ordered PtGe₀.₃₇₅Si₀.₆₂₅ [Cm], Ge_Pt× (site 5 of 6), supercell size: 32 atoms | SCAN | density of states within about 0.4 eV of the Fermi level 0.274 states/eV per atom
Zr₂HfCN₂ [P3m1] | PBE | density of states within about 0.4 eV of the Fermi level 0.277 states/eV per atom
MoTiS₄ [P6̄m2] | GFN1-xTB (tight binding) (remark: doubtful: it relaxed to a cell whose proportions differ from the given one's by over 8%) | density of states within about 0.4 eV of the Fermi level 0.406 states/eV per atom
NbTa₂CN₂ [P1] | r2SCAN | density of states within about 0.4 eV of the Fermi level 0.211 states/eV per atom
MoNbN₂ [P6̄m2], Cᵢ×, supercell size: 36 atoms | optB88-vdW | density of states within about 0.4 eV of the Fermi level 0.444 states/eV per atom
ZrTi3Si4 [Pm], neutral Zr-on-Ti antisite (site 2 of 3), 32-atom cell | PBE | density of states within about 0.4 eV of the Fermi level 0.371 states/eV per atom
SnSi2Ge [P3m1] | LDA | density of states within about 0.4 eV of the Fermi level 0.067 states/eV per atom | energy of mixing from SnSi3 and SnGe3 in the P3m1 structure 16.64 meV/atom
BiPtSb [R3] | PBEsol | density of states within about 0.4 eV of the Fermi level 0.275 states/eV per atom
CSi7 [Amm2], neutral C vacancy, 32-atom cell | PBE | density of states within about 0.4 eV of the Fermi level 0.209 states/eV per atom
fcc Ni | PBE | density of states within about 0.4 eV of the Fermi level 1.520 states/eV per atom | spin polarisation near the Fermi level -69.39 % | largest spin moment on one atom 0.698 μB [experimental value: ordered moment = 0.62 μB (for Ni, neutron scattering)]
AlIrY [Imma], Zn_Al, doped with 8.33% zinc | PBEsol | density of states within about 0.4 eV of the Fermi level 0.625 states/eV per atom
AlGa₅N₅P [P3m1], O_N (site 1 of 5), doped with 20% oxygen | PBE | density of states within about 0.4 eV of the Fermi level 0.137 states/eV per atom